DFT results

formula; symmetry; case; theory; calculated smallest direct gap [eV]; measured
monoclinic Ti3GeO8; Pm; uniaxially strained by +2% along [010]; LDA; 2.823; -
Sc2Ti2S7; C2/m; -; HSE06; 1.437; -
rhombohedral ordered PbTe0.5S0.5; R-3m; +2% axial strain along [11-20] at fixed cross-section; mBJ; 1.063; -
tetragonal CaO2 (calcium dioxide); I4/mmm; -; PBE0; 5.794; -
ZrWO5; I4mm; -; HSE06@PBE; 3.187; -
tetragonal ordered Hf0.75Zr0.25O2; P-42m; biaxially strained by -0.75% in the (001) plane; HSE06@PBE; 6.560; -
4H-gallium(II) selenide; -; uniaxially strained by +0.5% along [11-20]; HSE06@PBE; 1.643; GaSe (P63mc): band gap 2.3 eV (film, 3 layers, 77 K, scanning tunnelling spectroscopy)
Ba2ZrPbO6; P4/mmm; at 8 GPa; r2SCANh; 3.567; -
CuAu-I Al0.5Ga0.5As; -; uniaxially strained by +1% along [100]; GW (G0W0@PBE); 1.911; -
tetragonal KScTi2O6; I-42m; at 6 GPa; PBEsol; 2.119; -
rhombohedral KBe2BO3F2; R-3c; uniaxially strained by +1.2% along [0001]; PBEsol; 6.106; unstrained KBe2BO3F2 (R32): optical gap 8.43 eV (UV absorption edge)
RbNa5S6; Amm2; -; LDA; 1.581; -